DFT results

4H-SiC, (10$\bar{1}$0) in-plane biaxial strain of +1.5% / MN12-SX / calculated E$_{g}$^dir: 4.376 eV; vs observed: unstrained SiC (3C, F-43m): smallest direct gap = 6.0 eV (298 K)
Zn$_{3}$CdSe$_{2}$Te$_{2}$ (space group Cm), (001) in-plane biaxial strain of +2.4% / HSE06 / calculated E$_{g}$^dir: 1.371 eV / E$_{strain}$: 7.343 meV atom⁻¹ / avg. in-plane stress (+ = tension): 1.747 GPa
ordered In$_{0.5}$Ga$_{0.5}$N (space group I$\bar{4}$2d), under biaxial strain of +1% in the (001) plane, other dimensions fixed / HSE06 / calculated E$_{g}$^dir: 1.373 eV; vs observed: In0.5Ga0.5N (alloy, wurtzite, P63mc): band gap = 1.75 eV (film, 295 K, optical absorption)
ZrCl$_{4}$ (space group I$\bar{4}$2m), external pressure of 8 GPa / rVV10 / calculated E$_{g}$^dir: 3.620 eV
Zn$_{3}$CdSeTe$_{3}$ (space group Amm2), under biaxial strain of +1% in the (010) plane, other dimensions fixed / LDA / calculated E$_{g}$^dir: 0.743 eV
Be$_{3}$Hg$_{4}$Se$_{2}$Te$_{5}$ (space group R3m) / PBE0+SOC / calculated E$_{g}$^dir: 0.642 eV
ordered Mg$_{0.5}$Zn$_{0.5}$O (space group P4/mmm), +0.5% axial strain in the [110] direction / GW (G0W0 from r2SCAN) / calculated E$_{g}$^dir: 5.011 eV; vs observed: Mg0.5Zn0.5O (alloy, P63mc): band gap = 4.5 eV (film)
Au$_{3}$Rb$_{2}$CsBr$_{6}$ (space group C2/m) / vdW-DF-cx / calculated E$_{g}$^dir: 3.232 eV